Computed values

As measured, LiIO4 (P21/c) has a volume of 14.40 Å³/atom (diffraction). With r2SCAN, we obtain for LiIO4 in Cmmm a volume of 11.1 Å³/atom.

Calculations on BaFeAlTe4 in Imm2 with r2SCAN yield a volume of 33.8 Å³/atom.

As measured, DyAg2In (Fm-3m) has a volume of 20.62 Å³/atom (diffraction). Calculations on Heusler DyAg2In with r2SCAN yield a volume of 20.8 Å³/atom.

Experiment gives MgVO3 (Cmmm) a volume of 13.88 Å³/atom (diffraction). With r2SCAN, we obtain for MgVO3 in Pnma a volume of 9.4 Å³/atom.

Calculations on SrMg2Pd in Cmcm with r2SCAN yield a volume of 25.4 Å³/atom.

Calculations on LaCoSi in P4/nmm with r2SCAN yield a volume of 20.2 Å³/atom.

Calculations on NaZn2AlO4 in I-4 with HSE06 yield a volume of 11.9 Å³/atom.

With r2SCAN+rVV10, we obtain for Ag2Ba3O5Br in P4/mmm a volume of 19.2 Å³/atom.